Crystal & Space group & Case & measured & Method & Remark & Result \\
\hline
GaB$_{3}$N$_{2}$P$_{2}$ & P3m1 & keeping the AlB$_{3}$N$_{2}$P$_{2}$ lattice & - & rev-vdW-DF2 & - & avg. NN distance r$_{NN}$ 1.767 Å; average distance from the Ga site to its 3 nearest neighbors 1.767 Å \\
Sr2RhO4 & I4/mmm & at 3 GPa & - & PBE & - & mean atomic volume 13.7 Å3/atom \\
Au$_{3}$Ag$_{3}$Sn$_{2}$ & Pm & - & - & PBEsol & - & mean atomic volume 18.8 Å3/atom \\
GeSn3S5Se3 & Pm & - & - & optB88-vdW & - & hole effective mass m$_{h}$* harmonically averaged over directions 0.667 mₑ \\
BaSrZr$_{2}$O$_{6}$ & Amm2 & biaxially strained by +4.5% in the (001) plane & - & rigid-ion Morse (force field) & doubtful & elastic strain energy 55.00 meV per atom; mean in-plane stress (negative in compression) 12.47 GPa \\
LiIn & Pm$\bar{3}$m & - & LiIn (Fd-3m): volume = 19.53 Å³/atom (diffraction) & r2SCAN & - & mean atomic volume 19.1 Å3/atom \\
B3 TiC & - & - & TiC (Fm-3m): shear modulus = 193.1 GPa; TiC (NaCl type, Fm-3m): Young's modulus = 451 GPa (298 K) & PBEsol & - & Hill shear modulus 33.90 GPa; Hill Young's modulus E$_{H}$ 95.48 GPa; C$_{11}$ 194.5 GPa; C$_{12}$ 162.8 GPa; C$_{44}$ 56.07 GPa \\
SrGa$_{2}$TiO$_{6}$ & R32 & - & - & PBEsol & - & mean atomic volume 10.9 Å3/atom \\
Ti$_{4}$CN$_{3}$ & Pm$\bar{3}$m & at 10 gigapascals & - & GFN1-xTB (tight binding) & - & mean atomic volume 9.0 Å3/atom \\
GeSi$_{11}$ & Cm & biaxially strained by -0.8% in the (001) plane & - & r2SCAN & - & mean atomic volume 20.1 Å3/atom \\
LiNaO & P4/nmm & biaxially strained by -2.4% in the (001) plane & - & PBEsol & - & calculated bandgap 3.51 eV \\
Zr$_{2}$S$_{3}$Te & R$\bar{3}$m & - & - & SevenNet-l3i5 (machine-learned potential) & without LO-TO splitting & highest-frequency Γ mode without LO–TO splitting 312 cm-1 \\
Ga$_{2}$AlPAs$_{2}$ & I$\bar{4}$m2 & - & - & PBE & - & formation energy from the elements -0.41 eV atom⁻¹ \\
CSn$_{3}$O$_{8}$ & R3m & - & - & PBE0@PBE & - & calculated bandgap 2.91 eV \\
Hf$_{3}$P$_{2}$S$_{3}$ & P$\bar{6}$2m & - & - & PBEsol & - & density of states within about 0.2 eV of the Fermi energy 0.154 states/eV per atom \\
CaSnNCl & R3m & - & - & PBE+D3(BJ) & - & calculated bandgap 1.55 eV \\
TiVO4 & I-4m2 & -3.6% uniaxial strain along [001], other dimensions held & - & MACE-MPA-0 (machine-learned potential) & - & elastic strain energy 9.282 meV per atom; σ$_{uniaxial}$ (tensile > 0) -7.156 GPa \\
3R-NbS$_{2}$ & R3m & - & NbS2 (phase not stated): formation enthalpy = -356 kJ/mol, or -1.23 eV/atom (298.15 K) & PBE & doubtful: it includes the strain energy of another functional's geometry & formation energy from the elements -0.99 eV atom⁻¹ \\
Ta & I4/mmm & - & Ta (P-421m): volume = 18.41 Å³/atom (diffraction) & MACE-MPA-0 (machine-learned potential) & - & mean atomic volume 18.5 Å3/atom \\
ZnO & - & - & volume = 11.90 Å³/atom (293 K, diffraction) & PBE & - & mean atomic volume 12.4 Å3/atom \\
CdMn$_{2}$SiO$_{6}$ & P$\bar{3}$m1 & - & - & MACE-MPA-0 (machine-learned potential) & not the ground state & C$_{11}$ 131.0 GPa; C$_{12}$ 161.4 GPa; C$_{13}$ 107.6 GPa; C$_{33}$ 289.3 GPa; C$_{44}$ 42.83 GPa \\
Pb$_{2}$SiN$_{4}$ & Pm & - & - & PW91 & doubtful: it includes the strain energy of another functional's geometry & formation energy from the elements 0.59 eV atom⁻¹ \\
As$_{2}$Se$_{3}$ & C2/m & biaxially strained by +3% in the (100) plane & - & PBE+D3(BJ) & - & d$_{max}$ from Se to its first coordination shell 3.055 Å; strain component in the direction normal to (100) -1.678 % \\
In6AsSb5 & P3m1 & +1% biaxial strain in the (0001) plane & - & r2SCAN & - & lattice constant a 4.634 Å; unit-cell parameter c 22.31 Å; theoretical density 5.495 g/cm3; avg. NN distance r$_{NN}$ 2.801 Å; minimum first-shell distance around Sb 2.834 Å; d$_{max}$ from Sb to its first coordination shell 2.850 Å \\
Ta$_{3}$Mo$_{3}$N$_{4}$ & P4mm & +1% uniaxial deformation along [110] & - & r2SCAN & - & density of states within about 0.2 eV of the Fermi energy 0.315 states/eV per atom; elastic strain energy 2.189 meV per atom; σ$_{uniaxial}$ (tensile > 0) 5.941 GPa \\
SrZn$_{2}$As$_{2}$ & P$\bar{3}$m1 & - & - & WC & doubtful: it includes the strain energy of another functional's geometry & formation energy from the elements -0.66 eV atom⁻¹ \\
NbSn3S8 & R-3m & - & - & r2SCAN & - & lowest optical-branch frequency at the BZ center (negative for an imaginary mode) -48.60 cm-1 \\
HfS$_{2}$ & - & atomically thin sheet & - & MS2 & - & IP 6.67 eV \\
AlB2As3 & P-6m2 & - & - & PBE+D3(BJ) & - & density of states within about 0.4 eV of the Fermi energy 0.260 states/eV per atom \\
Sc$_{2}$InGaO$_{6}$ & R3 & - & - & MACE-MPA-0 (machine-learned potential) & - & formation energy from the elements -2.74 eV atom⁻¹ \\
Ge$_{5}$Si$_{2}$C & P3m1 & - & - & GFN1-xTB (tight binding) & - & mean atomic volume 20.5 Å3/atom \\
InAgTe$_{2}$ & P$\bar{4}$2$_{1}$m & biaxially strained by +1.5% in the (100) plane & - & PBE & doubtful & density of states within about 0.2 eV of the Fermi energy 0.292 states/eV per atom \\